Simulation summary

Crystal & Space group & System & Functional & Result & lab value \\
\hline
Na3AlAsP & #12 & - & DFT (r2SCAN) & highest Γ-point phonon frequency of the simulation cell 389.4 cm^-1; excess enthalpy over a mechanical mixture of Ibam Na3AlAs2 and Ibam Na3AlP2 1.262 meV atom⁻¹ & - \\
TiGeO4 & #119 & (001) biaxial strain, ε = -2.4% & DFT (PBEsol) & volume per atom 10.9 Å3/atom & - \\
akimotoite (MgSiO3) & #148 & ε_[0001] = +3%, uniaxial & DFT (PBEsol) & volume per atom 9.0 Å3/atom & unstrained MgSiO3 (R-3): volume = 8.75 Å³/atom (diffraction) \\
Ba2ZrTiO6 & #225 & - & TM & volume per atom 13.8 Å3/atom & - \\
ScSnTe & P4/nmm & - & DFT (LDA) & formation enthalpy -0.87 eV/atom & - \\
Ge3C & R-3m & +2.4% biaxial strain in the (0001) plane, other dimensions held & MACE-MPA-0 (machine-learned potential) & lowest zone-center optical phonon frequency (negative if imaginary) 37.11 cm^-1 & - \\
Ba3CaSe4 & #123 & - & PET-OMAD-S+D3(BJ) (machine-learned potential) & volume per atom 31.8 Å3/atom & - \\
Lu2HfN3 & #164 & at the lattice parameters of Y2HfN3 & DFT (r2SCAN) & electronic DOS in a window of about ±0.2 eV centered on the Fermi energy 0.170 states/eV per atom & - \\
scheelite-type BaMoO4 & I41/a & +0.8% uniaxial strain along [100] & DFT (r2SCAN) & volume per atom 16.8 Å3/atom & unstrained BaMoO4 (I41/a): volume = 16.67 Å³/atom (298 K, diffraction) \\
ZrCoAs & F-43m & +2.4% biaxial strain in the (001) plane & DFT (r2SCAN) & E_strain 18.05 meV atom⁻¹; mean biaxial stress (tension positive) 7.226 GPa & - \\
MgBeSnPbP2As2 & #1 & - & DFT (PBEsol) & aggregate shear-wave velocity V_S 2.432 km/s; elastic Debye temperature θ_D 280.7 K & - \\
Cu5Ga & #65 & (001) biaxial strain, ε = +2% & r2SCAN+D3(BJ)-ATM & electronic DOS in a window of about ±0.2 eV centered on the Fermi energy 0.315 states/eV per atom; mean biaxial stress (tension positive) 2.316 GPa & - \\